| crystal | symmetry | case | observed | theory | remark | result |
|---|---|---|---|---|---|---|
| ScInGa2O6 | R3, #146 | +1.5% shear strain between [1-100] and [11-20] | - | DFT-PBEsol | - | calculated bandgap energy 2.76 eV |
| Ba2ZrNbO6 | P4/mmm, #123 | - | - | DFT-PBEsol | - | formation energy per atom -3.17 eV/atom |
| Hg4ZnTe5 | I-4m2, #119 | - | - | PBE+D3 | - | formation energy per atom -0.13 eV/atom |
| NiPS3 (nickel thiophosphate) | C2/m, #12 | -0.5% uniaxial strain along [100] | - | PBE+D3(BJ) | - | longest S–X distance (X = first-shell neighbor) 2.039 Å; mean strain normal to the load axis 0.089 % |
| Heusler TiCo2Sn | Fm-3m, #225 | - | a = 6.07 Å (L2_1 full Heusler), density = 8.49 g/cm³ (AlCu2Mn type, X-ray density) | DFT-PBE | - | unit-cell parameter a 6.091 Å; density ρ 8.362 g/cc; average distance from each atom to its closest neighbor 2.637 Å |
| BiVTe4 | P2/m | - | - | PBE+D3(BJ) | - | formation energy per atom -0.14 eV/atom |
| NbW3 | Cmmm, #65 | -1.5% biaxial strain in the (001) plane | - | MACE-MPA-0 (machine-learned potential) | - | volume per atom 16.3 Å³ per atom |
| BVO4 | I-4 | - | - | GW (G0W0@PBE) | - | calculated lowest direct bandgap 5.255 eV |
| HfSnSe4 | - | sheet | - | DFT-PBEsol | - | lowest optical-branch frequency at the BZ center (negative for an imaginary mode) 30.16 cm^-1 |
| FeCo2Ni | P2/m, #10 | - | - | DFT-PBEsol | - | density of states N(E) averaged over approximately EF ± 0.2 eV 0.878 states/eV per atom; mean Fermi speed 2.984 10⁵ m/s; spin polarisation in the vicinity of the Fermi level -59.67 %; largest atomic spin magnetic moment 2.527 μ_B; orientationally averaged unscreened plasma frequency 6.049 eV; ρ × λ (directional average) 7.102 10⁻¹⁶ Ω m² |
| SrAl2ZrO6 | P4/mmm, #123 | - | - | MACE-MPA-0 (machine-learned potential) | - | elastic stiffness c44 134.1 GPa; VRH Poisson's ratio 0.222; longitudinal wave speed cL in a polycrystal 8.106 km s⁻¹; transverse acoustic velocity vT in polycrystalline form 4.848 km s⁻¹; elastic Debye temperature θD 733.7 K |
| PbZn3Se2Te2 | Cm | +2.4% biaxial strain in the (010) plane | - | PBE+D3 | - | volume per atom 30.0 Å³ per atom |
| Cs3Sr | Pm-3m | on the lattice of Rb3Sr | - | DFT-r2SCAN | - | average distance from each atom to its closest neighbor 4.888 Å; mean Cs-site bond distance (CN = 12) 4.888 Å |
| Ca2WTeO8 | I-4, #82 | -2% biaxial strain in the (100) plane | - | rSCAN | - | calculated bandgap energy 3.54 eV |
| Co4PtNi2Al | R-3m, #166 | - | - | WC | - | density of states N(E) averaged over approximately EF ± 0.2 eV 1.368 states/eV per atom; spin polarisation in the vicinity of the Fermi level -67.47 %; largest atomic spin magnetic moment 1.402 μ_B |
| BaZr3O6 | P4/mmm, #123 | - | - | DFT-PBEsol | - | density of states N(E) averaged over approximately EF ± 0.2 eV 0.534 states/eV per atom |
| TiSiO4 (titanium orthosilicate) | C2, #5 | - | - | HSE06+D3(BJ)-ATM | - | calculated bandgap energy 5.66 eV |
| Na2Ge2Cl3Br3 | P-4m2 | - | - | DFT-PBE | doubtful: the gap is so narrow that the bands may be inverted | average electron effective mass 0.07 m0 |
| InGaSb2 | P3m1, #156 | - | - | DFT-PBE | without LO-TO splitting | highest optical phonon frequency at Γ 213 cm^-1 |
| willemite-II silicon nitride | - | - | Si3N4 (β, P63/m): bulk modulus = 225 GPa (ceramic, sintered with 2 wt% Al2O3 and 6 wt% Y2O3, over 99.5% dense) | DFT (LDA) | - | bulk modulus B 263 GPa |
| Ca3O2Se | I4/mmm, #139 | - | - | DFT-PBEsol | - | average electron effective mass 0.34 m0 |
| Sr2TiN2Br2 | I4/mmm, #139 | - | - | SevenNet-0 (machine-learned potential) | doubtful: it relaxed to a cell whose proportions differ from the given one's by over 8% | volume per atom 21.0 Å³ per atom |
| Hg2CrO4 | I4/mmm, #139 | - | - | TPSS | doubtful: it includes the strain energy of another functional's geometry | formation energy per atom -0.76 eV/atom |
| CaIrS2O | Cmcm | at 5 GPa | - | DFT-r2SCAN | - | unit-cell parameter a 3.576 Å; length of lattice vector b 10.96 Å; cell length c 7.923 Å; density ρ 6.682 g/cc; average distance from each atom to its closest neighbor 2.248 Å; minimum distance from Ir to its nearest neighbors 2.154 Å |
| LiHgSi12 | P6/mmm, #191 | - | - | DFT-r2SCAN | - | calculated bandgap energy 0.00 eV |
| CoAuCuIn | F-43m, #216 | - | - | PET-OMat-S (machine-learned potential) | - | volume per atom 15.2 Å³ per atom |
| CuCd2Zn3O6 | P3m1 | - | - | DFT-PBE | - | magnetic moment 0.06 Bohr magnetons per atom |
| Ge2STe | Cm, #8 | +2.4% uniaxial strain along [100] | - | GW (G0W0@PBE) | - | calculated bandgap energy 0.65 eV |
| Ba3SrO4 | Pm-3m, #221 | +1.5% shear strain between [110] and [001] | - | DFT-PBE | - | strain energy per atom 0.577 meV atom⁻¹; σ_shear 0.590 GPa |
| ZrZn3 | P63/mmc, #194 | - | - | DFT-PBE | - | volume per atom 16.5 Å³ per atom |
| Pb2ZrSnO6 | P4mm, #99 | - | - | DFT-PBE | - | orientationally averaged effective hole mass (harmonic average) 0.684 m0 |
| Y3CF5 | P-62m | - | - | optB88-vdW | - | average electron effective mass 0.60 m0 |